First-principles data

Formula, Symmetry, Functional, Average volume per atom [A^3/atom], expt.
Sc6Ru4FeCo, P4/mmm, CHGNet 0.3.0 (machine-learned potential), 16.2, -
C2H8ClNOSi, P-1, HSE06+D3(BJ), 10.8, -
ordered Zr0.25Ti0.75Se2, R-3m, r2SCAN+D3(BJ), 23.4, -
ordered In0.1Ga0.1Al0.8As0.4P0.6, Pm, GFN1-xTB (tight binding), 21.9, -
AlB4N3P2, R3m, DFT-r2SCAN, 9.1, -
InGaCdO4, R3m, DFT-PBEsol, 12.7, -
TiMo7, P4/mmm, EAM (force field), 15.8, -
I, I4/mmm, HSE06+D3(BJ), 34.7, "I (Cmce): volume = 41.15 Å³/atom (100 K, diffraction)"